DFT results

Ga4AlBN6 in No. 146 | mBEEF | calculated electronic band gap 3.2 eV
NbPtAl2 in No. 123, [001] axis strained uniaxially by -1.5% | GGA-PBEsol | DOS within ~0.2 eV of EF 0.442 states/eV per atom | average vF 4.426 10⁵ m/s | strain energy 0.679 meV/atom | axial stress under uniaxial loading (tensile positive) -0.886 GPa
CuGeP2 in No. 122 | LDA (remark: doubtful: it includes the strain energy of another functional's geometry) | E_form -0.1 eV per atom
CaLaRu4P4 in Cmmm | LDA (VWN) | DOS within ~0.4 eV of EF 0.413 states/eV per atom
ordered Cd0.5Mg0.5S0.5Se0.5 in No. 115 | AM05 | E_form -0.9 eV per atom
Cu2AuIn in No. 123 | optPBE-vdW | θD from elastic constants 204.3 K
Ca3AlN3 in P4/mmm, -1% uniaxial strain along [001] | PET-OMAD-S (machine-learned potential) | strain energy 0.694 meV/atom | axial stress under uniaxial loading (tensile positive) -1.414 GPa
Cd2GeO4 in No. 12 | r2SCAN+rVV10 | calculated electronic band gap 1.1 eV; vs measured: Cd2GeO4 (Pnma): optical gap = 3.15 eV (taken as an indirect transition, at an unstated temperature, from photoelectrolysis spectra)